Ta2NbP3 (space group P-62m), at 4 GPa / rSCAN / calculated band gap: 0.0 eV
rhombohedral CuCrS$_2$ (space group R3m, #160), -2% biaxial strain in the (0001) plane / MACE-MPA-0 (machine-learned potential) / volume: 16 Å³/atom [expt.: unstrained CuCrS2 (R3m): volume = 16.35 Å³/atom (300 K, diffraction)]
GeSe, atomically thin sheet, -1% uniaxial strain in its plane, at right angles to a shortest lattice vector / PET-OMAD-S (machine-learned potential) / energy relative to the unstrained cell: 0.231 meV/atom / uniaxial stress, positive in tension: -0.183 N/m
Ba₂HfRuO₆ (space group Fm-3m, cubic), +1.5% strain applied along the [001] axis / PBEsol / volume: 13 Å³/atom
rhombohedral NaTaN$_2$ (space group R$\bar{3}$m, #166), +4.5% biaxial strain in the (0001) plane / HSE06@PBE / calculated smallest direct gap: 2.978 eV
trigonal Ga$_3$As$_2$Sb (space group P3m1, #156) / PBEsol / volume: 25 Å³/atom
HgAuAlO4 (space group R3m) / SevenNet-l3i5 (machine-learned potential) / lowest optical phonon at the zone centre (negative if imaginary): -141.4 cm⁻¹
1T-SnSe2 (space group P-3m1) / LDA / volume: 24 Å³/atom [expt.: volume = 25.73 Å³/atom (diffraction)]